Calculated properties

Crystal  Space group  Functional  Mean atomic volume [A^3/atom]  measured
PbO  P2_13, no. 198  r²SCAN  19.7  PbO (P4/nmm): volume 19.68 Å³/atom (77 K, diffraction)
AuGaSe2  I-42d, no. 122  r2SCAN+rVV10  24.2  -
Al5Sb3Te3  I212121  r2SCAN+rVV10  30.4  -
Zr2SiO6  I41/a  r²SCAN  10.4  -